Co2RhRb2S4 [Fmmm]
functional: r²SCAN+rVV10
magnetic moment: 0.33 μB/atom

PtNi5Fe4V2 [I4mm]
functional: DFT (PBEsol)
magnetic moment: 1.03 μB/atom

CoFe [R-3m]
functional: vdW-DF-C09
magnetic moment: 2.19 μB/atom
measured: Fe0.5Co0.5 (Pm-3m): saturation moment per atom = 2.42 μB (magnetization)

Al3MnY3Ge2(10-10) slab [P-62m], 17.9 Å slab
functional: HSE06 hybrid DFT
remark: not the ground state
magnetic moment: 0.35 μB/atom